band alignment in G0W0 (on r2SCAN's bands) predicts that a (0 0 1) slab of Sc2Br3 (#12) (remark: about 0.7 eV less on a face of like energy) has an ionisation energy by G0W0 of 5.20 eV and an electron affinity by G0W0 at the most stable face of 3.83 eV.
band alignment in G0W0 (on r2SCAN's bands) gives a (1 0 1) slab of LiKSi2O5 (#4) an ionisation energy by G0W0 of 10.22 eV and an electron affinity by G0W0 of 1.70 eV.
band alignment in G0W0 (on r2SCAN's bands) predicts that a (0 0 1) slab of molybdic oxide-II has an ionisation energy by G0W0 of 9.69 eV and an electron affinity by G0W0 at the most stable face of 6.02 eV. When MoO3 (Pnma) is measured, the ionisation energy is 9.5 eV and the electron affinity is 6.4 eV.
band alignment in G0W0 (on r2SCAN's bands) gives a (1 0 0) slab of Sc2I3 (#12) (remark: about 0.6 eV more on a face of like energy) an ionisation energy by G0W0 of 4.64 eV and an electron affinity by G0W0 at the most stable face of 3.54 eV.
band alignment in G0W0 (on r2SCAN's bands) predicts that a (11-20) slab of Zn4SeS3 (#160) has an ionisation energy by G0W0 of 6.95 eV, an electron affinity by G0W0 of 3.80 eV, a margin for making hydrogen at pH 7 by G0W0 of 0.23 eV, a margin for making oxygen at pH 7 by G0W0 of 1.70 eV and a limiting margin for splitting neutral water by G0W0 at the most stable face of 0.23 eV.
band alignment in G0W0 (on r2SCAN's bands) gives a (1 0 0) slab of beta-lead monoxide (#57) an ionisation energy by G0W0 of 5.84 eV and an electron affinity by G0W0 at the most stable face of 2.77 eV.
band alignment in G0W0 (on r2SCAN's bands) gives a (10-110) slab of SnBa4S5 (#166) (remark: the crystal distorts in a learned potential) an ionisation energy by G0W0 of 4.74 eV and an electron affinity by G0W0 of 2.35 eV.
band alignment in G0W0 (on r2SCAN's bands) predicts that a (1 0 2) slab of ZnNdSbO (#129) (remark: 4f levels left out) has an ionisation energy by G0W0 of 4.33 eV and an electron affinity by G0W0 of 3.42 eV.
band alignment in G0W0 (on r2SCAN's bands) gives a (0 0 1) slab of δ-strontium metasilicate an ionisation energy by G0W0 of 7.88 eV and an electron affinity by G0W0 at the most stable face of 0.26 eV.
band alignment in G0W0 (on r2SCAN's bands) gives a (1 1 0) slab of aluminium antimonide (AlSb) (#216) an ionisation energy by G0W0 of 5.70 eV and an electron affinity by G0W0 at the most stable face of 3.72 eV. Experimentally, it has an ionisation energy of 5.22 eV ((110) face) and an electron affinity of 3.65 eV (single crystal, (110) face, photoelectric threshold minus gap).
band alignment in G0W0 (on r2SCAN's bands) gives the (0001) surface of In6WO12 (R-3) an ionisation energy by G0W0 of 8.31 eV and an electron affinity by G0W0 at the most stable face of 4.45 eV.
band alignment in G0W0 (on r2SCAN's bands) gives a (2 0 -1) slab of diyttrium trichloride (Y2Cl3) (#12) an ionisation energy by G0W0 of 4.33 eV and an electron affinity by G0W0 at the most stable face of 2.82 eV.
band alignment in G0W0 (on r2SCAN's bands) predicts that a (0 1 0) slab of β-lithium gallium oxide has an ionisation energy by G0W0 of 8.87 eV and an electron affinity by G0W0 at the most stable face of 2.65 eV.
band alignment in G0W0 (on r2SCAN's bands) predicts that a (0 0 1) slab of calcium tungsten oxide (CaWO4) (#88) has an ionisation energy by G0W0 of 9.10 eV and an electron affinity by G0W0 at the most stable face of 2.57 eV.
band alignment in G0W0 (on r2SCAN's bands) predicts that a (1 1 0) slab of ZB gallium(III) arsenide has an ionisation energy by G0W0 of 5.75 eV, an electron affinity by G0W0 of 4.47 eV, a margin for making hydrogen at pH 7 by G0W0 of -0.45 eV, a margin for making oxygen at pH 7 by G0W0 of 0.49 eV and a limiting margin for splitting neutral water by G0W0 at the most stable face of -0.45 eV. When it is measured, the ionisation energy is 5.5 eV (zinc blende, single crystal, (110) face, cleaved in UHV) and the electron affinity is 4.07 eV (single crystal, (110) face, photoelectric threshold minus gap).
band alignment in G0W0 (on r2SCAN's bands) gives a (2 1 0) slab of magnesium tetraboride (MgB4) (#62) (remark: about 1.6 eV less on a face of like energy) an ionisation energy by G0W0 of 4.31 eV and an electron affinity by G0W0 of 3.52 eV.
band alignment in G0W0 (on r2SCAN's bands) gives the (010) surface of ZnBe2Se3 (Fdd2) an ionisation energy by G0W0 of 7.11 eV and an electron affinity by G0W0 at the most stable face of 2.96 eV.
band alignment in G0W0 (on r2SCAN's bands) predicts that a (0 1 0) slab of caesium tetrafluoroberyllate (Cs2BeF4) (#62) has an ionisation energy by G0W0 of 10.58 eV and an electron affinity by G0W0 of -0.98 eV.
band alignment in G0W0 (on r2SCAN's bands) predicts that a (0 1 0) slab of Nb4Bi5AgO18 (#8) (remark: from the mean of two faces 1.7 eV apart) has an ionisation energy by G0W0 of 6.60 eV and an electron affinity by G0W0 at the most stable face of 3.00 eV.
band alignment in G0W0 (on r2SCAN's bands) predicts that a (10-14) slab of HoNaTe2 (#166) (remark: about 1.8 eV less on a face of like energy; 4f levels left out) has an ionisation energy by G0W0 of 5.83 eV and an electron affinity by G0W0 at the most stable face of 3.40 eV.
band alignment in G0W0 (on r2SCAN's bands) gives a (1 1 -1) slab of Ga2Si2O7 (#15) (remark: about 0.3 eV more on a face of like energy) an ionisation energy by G0W0 of 10.29 eV and an electron affinity by G0W0 at the most stable face of 2.92 eV.
band alignment in G0W0 (on r2SCAN's bands) predicts that the (001) surface of K2Ga4O7 (P21/c) has an ionisation energy by G0W0 of 7.68 eV and an electron affinity by G0W0 of 2.30 eV.
band alignment in G0W0 (on r2SCAN's bands) predicts that a (0 1 0) slab of Al2BeSiN4 (#7) has an ionisation energy by G0W0 of 7.61 eV and an electron affinity by G0W0 at the most stable face of 0.32 eV.
band alignment in G0W0 (on r2SCAN's bands) predicts that the (211) surface of Nd2Zr2O7 (Fd-3m) (remark: a learned potential puts a cut that couldn't be used 0.43 J/m² lower; 4f levels left out) has an ionisation energy by G0W0 of 7.01 eV and an electron affinity by G0W0 at the most stable face of 1.43 eV.